Calculated properties

1. GaGeLi (space group F-43m, No. 216), lattice fixed to that of LiAlGe: HSE12s calculated direct gap Eg,dir 0.772 eV
2. Cd4S3SeTe2Zn2 (space group C2, No. 5), -4.5% biaxial strain parallel to (001): revPBE0 calculated E_gap 2.23 eV
3. Co3Pd4RuSi4 (space group I-42m, No. 121): PBEsol+DMFT maximum PM-phase persistent d-shell moment 0.503 Bohr magnetons, largest instantaneous d-electron local moment 1.458 Bohr magnetons, ratio of the quasiparticle effective mass to the band mass 1.533
4. Be2S5Te2Zn5 (space group R3m, No. 160): r2SCAN meta-GGA minimum optical phonon frequency ω_min at the Γ point (imaginary modes negative) 30.50 cm^-1
5. AsBiRh2Ti2 (space group P-4m2, No. 115): r2SCAN meta-GGA (remark: without LO-TO splitting) highest-frequency Γ mode without LO–TO splitting 285 cm^-1
6. GeS2 (space group I-42d), +3% biaxial strain in the (001) plane: PET-OMat-S (machine-learned potential) average volume per atom 26.3 A^3/atom; vs measured: unstrained GeS2 (I-42d): volume = 22.88 Å³/atom (diffraction)
7. Fe9Ge (space group C2/m, No. 12), at 5 GPa: HSE06 hybrid DFT average volume per atom 12.1 A^3/atom
8. MgPb3SnTe5 (space group R3m, No. 160): B3LYP (remark: doubtful: this method may have relaxed the cell to another structure than the given one) average volume per atom 36.8 A^3/atom
9. P2Sn2Te5 (space group P-3m1, No. 164): r2SCAN+rVV10 formation energy from the elements 0.02 eV per atom
10. In2Ga3AlNP5 (space group Cm): DFT (PBEsol) average volume per atom 20.1 A^3/atom
11. S4SnW (space group P-6m2, No. 187): HSE06+D3(BJ) calculated E_gap 0.36 eV
12. BaHSb (space group R3m, No. 160): PET-MAD-S 1.6 (machine-learned potential) minimum optical phonon frequency ω_min at the Γ point (imaginary modes negative) 92.59 cm^-1
13. Fr2H4PdPt (space group Amm2, No. 38): PET-MAD-S 1.6 (machine-learned potential) bulk modulus B0 22 GPa
14. AgAlCu (space group P-3m1, No. 164): r2SCAN+SOC D(E) averaged from about 0.2 eV below to about 0.2 eV above EF 0.213 states/eV per atom
15. AgMg2Sc3 (space group P4/mmm, No. 123): HSE06 hybrid DFT formation energy from the elements -0.13 eV per atom
16. ordered NaBr0.75I0.25 (space group Pm-3m, No. 221): SG4 average electron effective mass 0.30 m0
17. beta-Mg2Si, uniaxially strained by +2.4% along [001], zero transverse strain: r2SCAN meta-GGA (remark: without LO-TO splitting) highest-frequency Γ mode without LO–TO splitting 272 cm^-1; vs measured: unstrained Mg2Si (Fm-3m): highest zone-centre phonon = 267 cm⁻¹ (at 300 K)
18. O4PdSe (space group C2/c, No. 15), +3.6% strain applied along the [100] axis: DFT (PBEsol) minimum optical phonon frequency ω_min at the Γ point (imaginary modes negative) 95.10 cm^-1, ε∞ (isotropic average) 4.779, long-wavelength index of refraction (isotropic average) 2.186
19. Mo2P4TaW (space group Pmm2, No. 25): DFT (PBEsol) D(E) averaged from about 0.2 eV below to about 0.2 eV above EF 0.434 states/eV per atom, shear modulus (VRH average) 140.1 GPa, polycrystalline Young's modulus (Hill) 350.9 GPa, Poisson's ratio (Hill) 0.252, polycrystalline longitudinal sound velocity 6.583 km s⁻¹, transverse elastic wave velocity in the polycrystal 3.791 km s⁻¹
20. Ag2PbS2Se2Sn (space group C2, No. 5): r2SCAN meta-GGA calculated E_gap 1.05 eV
21. Cr2Ga (space group I4/mmm, No. 139): r2SCAN meta-GGA D(E) averaged from about 0.2 eV below to about 0.2 eV above EF 0.787 states/eV per atom, mean Fermi speed 3.021 10⁵ m/s
22. ordered Cs1.5Na0.5Mo0.5W0.5O4 (space group P3m1, No. 156), -0.5% biaxial strain parallel to (0001): r2SCAN meta-GGA average volume per atom 20.4 A^3/atom
23. AsBrCd2 (space group I-42d, No. 122): DFT (PBEsol) (remark: without LO-TO splitting) highest-frequency Γ mode without LO–TO splitting 245 cm^-1
24. CuS2Sc (space group P-421m, No. 113): evGW0@r2SCAN calculated direct gap Eg,dir 1.882 eV; vs measured: CuS2Sc (P3m1): smallest direct gap = 2.3 eV (optical absorption)